Computed values

hybrid DFT (HSE06) predicts that BeBPS in Pmm2 has a calculated min. direct gap of 1.22 eV and a calculated density of 2.64 g cm⁻³.
hybrid DFT (HSE06) predicts that Li$_{2}$PdSc$_{4}$Si$_{8}$O$_{24}$ in P$\bar{1}$ has a calculated min. direct gap of 3.56 eV.
hybrid DFT (HSE06) gives Cr$_{4}$Ga in R$\bar{3}$m a calculated min. direct gap of 0.43 eV.
hybrid DFT (HSE06) predicts that TeSe in P1 has a calculated min. direct gap of 1.09 eV and a calculated band gap including spin-orbit coupling of 0.86 eV. As measured, Se0.5Te0.5 (alloy, P3121) has an optical gap of 0.75 eV (approximate, nominal composition, optical absorption).
r²SCAN+U predicts that La3Ni2TaO9 in P21/c has a calculated min. direct gap of 3.60 eV.
HSE06+D3 predicts that CaZrGeO$_{5}$ in C2/c has a calculated min. direct gap of 5.77 eV, a calculated band gap including spin-orbit coupling of 5.77 eV, a calculated density of 4.52 g cm⁻³ and a decomposition energy ΔE$_{d}$ (compound minus competing phases) of 30 meV/atom.
hybrid DFT (HSE06) gives LiMoOBrF4 in P1 a calculated min. direct gap of 1.70 eV.
hybrid DFT (HSE06) predicts that AgTaSi$_{2}$O$_{7}$ in P4bm has a calculated min. direct gap of 4.86 eV and a calculated band gap including spin-orbit coupling of 4.81 eV.
DFT-PBEsol gives Os$_{8}$Al$_{4}$Ge$_{3}$Si$_{6}$ in Cc a calculated min. direct gap of 0.67 eV.
hybrid DFT (HSE06) gives Cs$_{4}$SnTe$_{4}$ in P$\bar{4}$3n a calculated min. direct gap of 2.53 eV.
HSE06+D3 gives As$_{2}$Se$_{2}$O$_{7}$ in Imm2 a calculated min. direct gap of 5.31 eV, a calculated density of 3.82 g cm⁻³ and a decomposition energy ΔE$_{d}$ (compound minus competing phases) of 48 meV/atom.
hybrid DFT (HSE06) gives N$_{2}$S$_{4}$O$_{2}$ in P$\bar{1}$ a calculated min. direct gap of 3.28 eV.
hybrid DFT (HSE06) predicts that KTlIn$_{2}$TeSe$_{3}$ in C2/c has a calculated min. direct gap of 2.46 eV.
hybrid DFT (HSE06) gives HgCd$_{3}$Sb$_{3}$As$_{2}$P$_{3}$ in P2$_{1}$ a calculated min. direct gap of 1.15 eV, a calculated density of 5.53 g cm⁻³ and a decomposition energy ΔE$_{d}$ (compound minus competing phases) of 70 meV/atom.
hybrid DFT (HSE06) gives Sr$_{2}$ZnAs$_{2}$ in Ibam a calculated min. direct gap of 1.49 eV.
hybrid DFT (HSE06) gives SrZnO2 in Pnma a calculated min. direct gap of 3.85 eV. When SrZnO2 (Pnma) is measured, the band gap is 3.95 eV (nanostructure, optical absorption edge).
hybrid DFT (HSE06) gives molybdenum(VI) oxide in Cm a calculated min. direct gap of 3.83 eV. Measurements on MoO3 (orthorhombic alpha-MoO3, Pnma) find a smallest direct gap of 3.2 eV (nanostructure, diffuse reflectance spectroscopy).
hybrid DFT (HSE06) predicts that BeGeS$_{2}$Cl$_{2}$ in I$\bar{4}$2d has a calculated min. direct gap of 3.79 eV.
hybrid DFT (HSE06) gives Bi2O2(TeO3) in Aem2 a calculated min. direct gap of 3.14 eV. As measured, it has a band gap of 3.21 eV.
hybrid DFT (HSE06) gives cubic AgIn$_{5}$S$_{8}$ a calculated min. direct gap of 1.06 eV.
hybrid DFT (HSE06) predicts that InGaS$_{2}$ in R3m has a calculated min. direct gap of 1.94 eV and a calculated band gap including spin-orbit coupling of 1.94 eV.
r²SCAN0 gives Lu4Be3O9 in P21/c a calculated min. direct gap of 6.65 eV, a calculated density of 7.60 g cm⁻³ and a decomposition energy ΔE$_{d}$ (compound minus competing phases) of 76 meV/atom.
r²SCANh predicts that SnGe$_{3}$S$_{4}$ in R3 has a calculated min. direct gap of 2.42 eV, a calculated band gap including spin-orbit coupling of 2.24 eV, a calculated density of 3.97 g cm⁻³ and a decomposition energy ΔE$_{d}$ (compound minus competing phases) of 96 meV/atom. In experiments on Ge0.75Sn0.25S (Pnma), the smallest direct gap is 1.43 eV (nanostructure, diffuse reflectance) and the band gap is 1.4 eV (nanostructure, diffuse reflectance).
hybrid DFT (HSE06) predicts that pyrochlore Hg$_{2}$Ta$_{2}$O$_{7}$ has a calculated min. direct gap of 2.68 eV, a calculated band gap including spin-orbit coupling of 2.00 eV, a calculated density of 10.12 g cm⁻³ and a decomposition energy ΔE$_{d}$ (compound minus competing phases) of -16 meV/atom. In the lab, it shows a band gap of 1.8 eV.